DFT results

Measurements on SrWO4 (I41/a) find a formation enthalpy of -1639 kJ/mol (298 K, Barin's thermochemical tables). scheelite strontium tungstate (No. 88) was studied in GGA-PBEsol, where its E_f equals -2.7 eV/atom.
In experiments on CuCrO2 (R-3m), the C33 is 470 GPa (experimental value quoted from Aktas et al.). Within AM05, cuprous chromite (No. 166) is found to have a c33 of 498 GPa, a c44 of 33.6 GPa and a c66 of 52.1 GPa.
Within r²SCAN, Cu2CeSi2 (No. 139) (remark: in its own antiferromagnetic order) is found to have a total magnetic moment per atom of 0.0 Bohr magnetons per atom.
cubic cobalt diselenide was studied in vdW-DF2, where its total magnetic moment per atom equals 0.3 Bohr magnetons per atom.
Within HSEsol, ScOs2 (P63/mmc) is found to have a spin magnetic moment of Os of 0.20 Bohr magnetons.
Within DFT-LDA, potassium lead chloride (No. 14) is found to have a unit-cell parameter a of 8.621 Å, a b-axis length of 7.688 Å, a lattice constant c of 12.169 Å and a lattice angle β of 89.95 degrees.
Within PBEsol+U, spinel cobalt chromite (remark: on the crystal relaxed again in that) is found to have a static dielectric constant ε0 of 11.
Within vdW-DF3-opt2, Ca2Fe2O5 (Pnma) is found to have an aggregate shear modulus of 49.8 GPa, an orientation-averaged Young's modulus of 132 GPa, a Poisson coefficient ν in the isotropic approximation of 0.328, a c11 of 185 GPa, a c12 of 94.4 GPa and a c13 of 91.4 GPa.
As measured, CaPtO3 (Cmcm) has a = 3.126, b = 9.92, c = 7.351 Å (on the paper's own axes). Within AM05, CaPtO3 (Cmcm) is found to have a unit-cell parameter a of 3.142 Å, a b-axis length of 9.839 Å and a lattice constant c of 7.328 Å.
As measured, AuAgTe4 (P2/c) has a volume of 27.81 Å³/atom (diffraction). Within HSEsol, AuAgTe4 (No. 13) is found to have a volume of 28 Å³/atom.
Measurements on NaCl (Fm-3m) find a volume of 22.19 Å³/atom (diffraction). rock-salt NaCl (Fm-3m) was studied in HSE06+D3, where its volume equals 21 Å³/atom.
Experimentally, SnS2 (P-3m1) has a band gap of 2.22 eV (hexagonal, 300 K). Within vdW-DF-cx, 2H-tin(IV) sulfide is found to have a calculated electronic band gap of 1.2 eV.